Simulation summary

rMS-RPBEl run on Fe₂S₂SeTe (space group Pm) finished: V/N = 16.4 Å³ per atom
LDA run on RuScZn₅ (space group P4/mmm) finished: DOS within ~0.2 eV of E_F = 0.605 states/eV per atom
HSE06 run on H₆Rb₂Si (space group Fm3̄m), -1% biaxial strain in the (111) plane finished: V/N = 14.8 Å³ per atom
PET-OMat-S (machine-learned potential) run on AlFe₅Ni₆ (space group Immm) finished: lowest ω_opt(Γ) (< 0 if imaginary) = 128.7 cm^-1
PET-OMAD-S+D3(BJ) (machine-learned potential) run on ordered In₀.₂₅Ga₀.₇₅S (space group R3m) finished: lowest ω_opt(Γ) (< 0 if imaginary) = 26.30 cm^-1
r2SCAN-L run on Ca3ScAu4 (space group P4/mmm), -4.5% biaxial strain in the (001) plane, other dimensions held finished: DOS within ~0.2 eV of E_F = 0.660 states/eV per atom
r2SCAN run on IrLi₂Mg (space group I4/mmm) (remark: doubtful: the k-mesh, or the interpolation on it, may be too coarse) finished: DOS within ~0.2 eV of E_F = 0.467 states/eV per atom, average band velocity magnitude at E_F = 4.593 10⁵ m/s
SCAN run on AgSnAs (space group R-3m) (remark: doubtful: it includes the strain energy of another functional's geometry) finished: heat of formation = 0.08 eV per atom
r2SCAN run on Cd₃Hg₂S₃Se₂ (space group R3m) finished: directionally averaged hole effective mass (harmonic mean) = 0.143 mₑ
PBEsol run on tetramanganese nitride (space group Pm3̄m) (remark: doubtful) finished: V/N = 10.0 Å³ per atom; vs experiment: volume 11.57 Å³/atom (diffraction)
r2SCAN run on Ba₄MgO₅ (space group I4/m) finished: V/N = 18.8 Å³ per atom
TPSS run on O₆Pb₂RuTa (space group P4/mmm), at 10 GPa finished: V/N = 12.4 Å³ per atom